wurtzite cadmium(II) selenide in P63mc, No. 186 was studied in bond-order (force field), where its volume equals 28 Å³/atom. In experiments on CdSe (P63mc), the volume is 28.05 Å³/atom (diffraction).
Within PBE, Sr2HfZrO6 in P4/mmm is found to have a volume of 14 Å³/atom.
SrTiTe3 in P63/mmc was studied in r2SCAN, where its volume equals 31 Å³/atom.
Within PET-OMat-S (machine-learned potential), trigonal SnSi3C4 in P3m1, No. 156 is found to have a volume of 12 Å³/atom.
Within MACE-MPA-0 (machine-learned potential), cubic In4Sb3As in P-43m, No. 215 is found to have a volume of 35 Å³/atom.
Fe3Ni2 in Immm was studied in MEAM (force field) (remark: doubtful: it relaxed to a cell whose proportions differ from the given one's by over 8%), where its volume equals 12 Å³/atom.
tetragonal PtNiGeSi in P4mm, No. 99 was studied in PBE, where its volume equals 14 Å³/atom.
Within PBE, Sr2FeO4 in I4/mmm is found to have a volume of 13 Å³/atom.